Computed values

Formula  Symmetry  System  Method  Remark  Result  experiment
Ni4GeSi3  Pm  +3% biaxial strain in the (001) plane  PET-OMat-S (machine-learned potential)  -  volume 13 Å³ per atom  -
manganese oxide (MnO2)  #58  -  r²SCAN  -  calculated smallest direct gap 0.342 eV  MnO2 (P42/mnm): band gap = 0.26 eV (powder)
orthorhombic tridymite (SiO2)  #20  (001) in-plane biaxial strain of +2%  PBEsol  -  volume 16 Å³ per atom  unstrained SiO2 (C2221): volume = 15.08 Å³/atom (diffraction)
lanthanum tantalum oxide (LaTaO4)  #119  -  RPBE  doubtful: it includes the strain energy of another functional's geometry  formation energy -3.0 eV per atom  -
SnZn2GeO6  #146  -  MACE-MPA-0 (machine-learned potential)  without LO-TO splitting  highest zone-center phonon 665 cm⁻¹  -
erbium niobium indium carbide (ErNbInC)  #186  -  PBE  -  formation energy -0.4 eV per atom  -
indium gallium aluminum oxide (InGaAl2O6)  #164  -  PBE  -  electron effective mass 0.29 electron masses  -
La2Au4AgPb intermetallic  #166  -  PW91  -  volume 23 Å³ per atom  -
PbSrTi2O6  P4/mmm  -  PBEsol  -  calculated smallest direct gap 1.560 eV  -
barium titanium oxide (BaTi3O6)  #123  -  PBEsol  -  magnetic moment 0.2 μB per atom  -
TmCo2Ga3 intermetallic  #63  -  PBE  -  lattice constant a 9.046 Å; lattice constant b 7.774 Å; lattice constant c 5.332 Å  -
SiGe  #119  -  LDA  -  calculated band gap 0.0 eV  Si0.5Ge0.5 (alloy, amorphous): optical gap = 1.45 eV (film, hydrogenated a-Si,Ge:H, about 50 at.% Ge, glow discharge, Tauc plot)